| Formula | Space group | System | Method | Remark | Result | expt. |
|---|---|---|---|---|---|---|
| Ge2Si | Cm | - | MS-PBEl | - | calculated maximum gap around the Fermi energy 0.536 eV; calculated occupied-unoccupied gap 0.536 eV | - |
| InGaS3 | P61 | neutral S vacancy (site 1 of 3), 30-atom cell | DFT-HSE06 | - | calculated maximum gap around the Fermi energy 2.729 eV; calculated occupied-unoccupied gap 2.729 eV | undoped InGaS3 (P61): band gap = 2.73 eV (imaging spectroscopic ellipsometry) |
| cinnabar (HgS) | - | - | DSH | - | calculated maximum gap around the Fermi energy 2.357 eV; calculated occupied-unoccupied gap 2.357 eV | band gap = 2.0 eV |
| CaIn2PbBr6 | R3, #146 | - | r2SCANh | - | calculated maximum gap around the Fermi energy 3.897 eV; calculated occupied-unoccupied gap 3.897 eV | - |
| MgZn3SeTe3 | Cm, #8 | neutral Te_Se, supercell of 32 atoms | DFT-HSE06 | - | calculated maximum gap around the Fermi energy 2.121 eV; calculated occupied-unoccupied gap 2.121 eV | - |
| Sc3AuO6 | P-1 | neutral Au-on-Sc antisite (6-fold site), 30-atom cell | DD-RSH-CAM | - | calculated maximum gap around the Fermi energy 3.735 eV; calculated occupied-unoccupied gap 3.735 eV | - |
| Sc3GaAl4N8 | Cm, #8 | - | DFT-r2SCAN | - | calculated maximum gap around the Fermi energy 3.552 eV; calculated occupied-unoccupied gap 3.552 eV | - |
| cubic CaSiO3 perovskite | Pm-3m, #221 | K_Ca, substituted fraction x = 1/7 | DFT-r2SCAN | - | calculated maximum gap around the Fermi energy 4.713 eV; calculated occupied-unoccupied gap 0.000 eV | - |
| ordered AlP0.875As0.125 | Pm, #6 | Cd_Al (site 7 of 8), substituted fraction x = 1/32 | DFT-HSE06 | doubtful: the cell isn't fully relaxed | calculated maximum gap around the Fermi energy 2.004 eV; calculated occupied-unoccupied gap 0.000 eV | - |
| Pb4Sn3Se2Te5 | Cm, #8 | neutral V_Te (site 3 of 5), supercell of 42 atoms | DFT-HSE06 | - | calculated maximum gap around the Fermi energy 0.320 eV; calculated occupied-unoccupied gap 0.128 eV | - |
| Na3Sr2CaSb2Bi | Amm2, #38 | neutral V_Bi, supercell of 36 atoms | B3LYP | doubtful: the step to a band edge, which was taken from another method's bands, may not hold here | calculated maximum gap around the Fermi energy 0.284 eV; calculated occupied-unoccupied gap 0.197 eV | - |
| CsSrF3 | P4/mbm, #127 | - | HISS | - | calculated maximum gap around the Fermi energy 9.501 eV; calculated occupied-unoccupied gap 9.501 eV | - |
| NiSO4 | Cmcm, #63 | - | DFT-r2SCAN | not the ground state | calculated maximum gap around the Fermi energy 2.416 eV; calculated occupied-unoccupied gap 2.416 eV | - |
| Mo3S5Se | P3m1, #156 | neutral S_Se, supercell of 36 atoms | DD-RSH-CAM | - | calculated maximum gap around the Fermi energy 1.114 eV; calculated occupied-unoccupied gap 1.114 eV | - |
| B8 BaO | - | As_O, substituted fraction x = 1/24 | DFT-r2SCAN | doubtful | calculated maximum gap around the Fermi energy 1.188 eV | undoped BaO (phase not stated): band gap = 3.8 eV (123 to 303 K) |
| BiInTe3 | P-1, #2 | neutral V_Bi, supercell of 30 atoms | HSE06+D3(BJ) | - | calculated maximum gap around the Fermi energy 0.982 eV; calculated occupied-unoccupied gap 0.000 eV | - |